Calculated properties

Calculations on Cu3RhAl4 (#65) with r2SCAN yield a density ρ of 6.420 g/cm3, a mean nearest-neighbour (NN) spacing of 2.556 angstrom, an a of 5.976 angstrom, a cell length b of 8.353 angstrom, a c-axis lattice parameter of 4.160 angstrom and a ⟨d⟩ from the Cu site to its 8 NNs of 2.562 angstrom. Experiment gives VNi2 (Immm) a = 2.559, b = 3.549, c = 7.641 Å (diffraction, on the paper's own axes). Calculations on Pt2Mo-type VNi2 (Immm) with r2SCAN yield a density ρ of 8.394 g/cm3, a mean nearest-neighbour (NN) spacing of 2.494 angstrom, an a of 2.500 angstrom, a cell length b of 3.536 angstrom, a c-axis lattice parameter of 7.534 angstrom and a ⟨d⟩ from the V site to its 12 NNs of 2.506 angstrom. Calculations on BaAs2Bi (#12) with r2SCAN yield a density ρ of 6.471 g/cm3, a mean nearest-neighbour (NN) spacing of 2.732 angstrom, an a of 12.58 angstrom, a cell length b of 8.321 angstrom, a c-axis lattice parameter of 5.264 angstrom and a conventional-cell β of 112.4 °. With HSE06, we obtain for HgZn4Se2Te3 (R3m) a density ρ of 5.976 g/cm3, a mean nearest-neighbour (NN) spacing of 2.566 angstrom, an a of 4.290 angstrom, a c-axis lattice parameter of 52.45 angstrom and a ⟨d⟩ from the Hg site to its 4 NNs of 2.699 angstrom. With r2SCAN, we obtain for MnRh (Pm-3m) (+2.4% biaxial strain in the (110) plane) a density ρ of 9.219 g/cm3, a mean nearest-neighbour (NN) spacing of 2.608 angstrom, a shortest Mn–X distance (X in the first shell) of 2.608 angstrom, a longest center-to-vertex distance in the Mn coordination polyhedron of 2.680 angstrom and a strain component in the direction normal to (110) of -1.784 %. With r2SCAN, we obtain for TaNbCSn (#164) a density ρ of 10.64 g/cm3, a mean nearest-neighbour (NN) spacing of 2.390 angstrom, an a of 3.258 angstrom, a c-axis lattice parameter of 13.73 angstrom and a ⟨d⟩ from the Ta site to its 3 NNs of 2.196 angstrom. With HSE06, we obtain for K2Li4BiAs (#25) a density ρ of 3.092 g/cm3, a mean nearest-neighbour (NN) spacing of 2.812 angstrom, an a of 4.639 angstrom, a cell length b of 6.914 angstrom, a c-axis lattice parameter of 6.527 angstrom and an average distance from Bi to its 6 nearest neighbors of 2.822 angstrom. Calculations on SrMgCu2Si2 (#164) with r2SCAN yield a density ρ of 4.477 g/cm3, a mean nearest-neighbour (NN) spacing of 2.599 angstrom, an a of 4.159 angstrom, a c-axis lattice parameter of 7.308 angstrom and a ⟨d⟩ from the Cu site to its 7 NNs of 2.575 angstrom. Calculations on KRbCrH5 (#47) with HSE06 (remark: not the ground state) yield a density ρ of 2.199 g/cm3, a mean nearest-neighbour (NN) spacing of 2.028 angstrom, an a of 3.630 angstrom, a cell length b of 5.979 angstrom, a c-axis lattice parameter of 6.318 angstrom and an average distance from Rb to its 10 nearest neighbors of 2.973 angstrom. With r2SCAN, we obtain for ordered Ta3Mo0.5W1.5 (#38) a density ρ of 16.93 g/cm3, a mean nearest-neighbour (NN) spacing of 2.772 angstrom, an a of 4.581 angstrom, a cell length b of 4.587 angstrom, a c-axis lattice parameter of 16.18 angstrom and a d_avg (Ta site to first-shell neighbours) of 2.960 angstrom. With r2SCAN, we obtain for MgSbS (#31) a density ρ of 4.256 g/cm3, a mean nearest-neighbour (NN) spacing of 2.489 angstrom, an a of 3.539 angstrom, a cell length b of 5.805 angstrom, a c-axis lattice parameter of 6.766 angstrom and a ⟨d⟩ from the Mg site to its 6 NNs of 2.781 angstrom. With r2SCAN, we obtain for CaAgGa2Si (Imm2) a density ρ of 5.426 g/cm3, a mean nearest-neighbour (NN) spacing of 2.632 angstrom, an a of 4.157 angstrom, a cell length b of 4.310 angstrom, a c-axis lattice parameter of 10.78 angstrom and a ⟨d⟩ from the Ag site to its 4 NNs of 2.594 angstrom. With r2SCAN, we obtain for MoSnO4 (#198) (ε_biax = -1.5% in the (001) plane) a density ρ of 4.820 g/cm3, a mean nearest-neighbour (NN) spacing of 1.832 angstrom, a shortest O–X distance (X in the first shell) of 1.750 angstrom, a longest center-to-vertex distance in the O coordination polyhedron of 1.776 angstrom and a strain component in the direction normal to (001) of 0.554 %. Calculations on Na2GeCl4 (#65) with HSE06 yield a density ρ of 2.371 g/cm3, a mean nearest-neighbour (NN) spacing of 2.724 angstrom, an a of 8.069 angstrom, a cell length b of 11.42 angstrom, a c-axis lattice parameter of 3.960 angstrom and an average distance from Cl to its 4 nearest neighbors of 2.785 angstrom. With r2SCAN, we obtain for LaGaAsF (#129) a density ρ of 6.080 g/cm3, a mean nearest-neighbour (NN) spacing of 2.753 angstrom, an a of 3.955 angstrom, a c-axis lattice parameter of 10.57 angstrom and a ⟨d⟩ from the Ga site to its 4 NNs of 2.796 angstrom. Calculations on Sc2SnN3 (#71) with r2SCAN yield a density ρ of 5.650 g/cm3, a mean nearest-neighbour (NN) spacing of 2.226 angstrom, an a of 3.262 angstrom, a cell length b of 4.535 angstrom, a c-axis lattice parameter of 9.957 angstrom and a ⟨d⟩ from the Sn site to its 6 NNs of 2.381 angstrom. Calculations on Tl2SnPbBr6 (#146) with r2SCAN yield a density ρ of 5.286 g/cm3, a mean nearest-neighbour (NN) spacing of 3.008 angstrom, an a of 8.167 angstrom, a c-axis lattice parameter of 19.81 angstrom and a ⟨d⟩ from the Sn site to its 6 NNs of 2.976 angstrom. With r2SCAN, we obtain for ordered MgTe0.2Se0.8 (#71) a density ρ of 4.330 g/cm3, a mean nearest-neighbour (NN) spacing of 2.728 angstrom, an a of 3.935 angstrom, a cell length b of 5.586 angstrom, a c-axis lattice parameter of 19.72 angstrom and a ⟨d⟩ from the Te site to its 6 NNs of 2.880 angstrom. With r2SCAN, we obtain for NbPd2Pt (#123) a density ρ of 13.45 g/cm3, a mean nearest-neighbour (NN) spacing of 2.768 angstrom, an a of 3.914 angstrom, a c-axis lattice parameter of 4.036 angstrom and a ⟨d⟩ from the Nb site to its 12 NNs of 2.797 angstrom. With r2SCAN, we obtain for Na6H4IBr (#12) a density ρ of 2.419 g/cm3, a mean nearest-neighbour (NN) spacing of 2.585 angstrom, an a of 19.68 angstrom, a cell length b of 3.859 angstrom, a c-axis lattice parameter of 6.698 angstrom and a conventional-cell β of 109.7 °. In experiments on unstrained ScN (cubic, Fm-3m), the density is 4.21 g/cm³ (theoretical (fully dense) density). Calculations on rock-salt ScN (#225) (ε_biax = -3% in the (110) plane) with r2SCAN yield a density ρ of 4.507 g/cm3, a mean nearest-neighbour (NN) spacing of 2.182 angstrom, a shortest Sc–X distance (X in the first shell) of 2.182 angstrom, a longest center-to-vertex distance in the Sc coordination polyhedron of 2.232 angstrom and a strain component in the direction normal to (110) of 1.472 %. With r2SCAN, we obtain for BeCd2Hg2Te5 (#1) a density ρ of 6.549 g/cm3, a mean nearest-neighbour (NN) spacing of 2.648 angstrom, an a of 6.391 angstrom, a cell length b of 7.788 angstrom, a c-axis lattice parameter of 7.794 angstrom and an average distance from Cd to its 4 nearest neighbors of 2.835 angstrom. Calculations on TiMo3 (#225) with r2SCAN yield a density ρ of 8.959 g/cm3, a mean nearest-neighbour (NN) spacing of 2.724 angstrom, an a of 6.290 angstrom and a ⟨d⟩ from the Ti site to its 8 NNs of 2.724 angstrom. With r2SCAN, we obtain for B3As2N (#36) a density ρ of 5.081 g/cm3, a mean nearest-neighbour (NN) spacing of 1.751 angstrom, an a of 9.347 angstrom, a cell length b of 5.359 angstrom, a c-axis lattice parameter of 5.122 angstrom and an average distance from N to its 4 nearest neighbors of 1.637 angstrom.